Calculated properties

CuCrO2 (cuprous chromite) (space group No. 63), -3% uniaxial strain parallel to [100] / DFT-PBEsol / highest Gamma-point phonon wavenumber of the calculated cell: 718.5 cm⁻¹ / maximum local spin moment: 2.366 Bohr magnetons / energy difference ΔE with respect to the unstrained lattice: 6.365 meV atom⁻¹ / σ_uniaxial (tensile > 0): -6.558 GPa; vs expt.: CuCrO2 (R-3m): ordered moment = 2.8 μB (for Cr, give or take 0.2, the largest moment of an elliptical helix, at 5 K, by neutron diffraction, on a single crystal)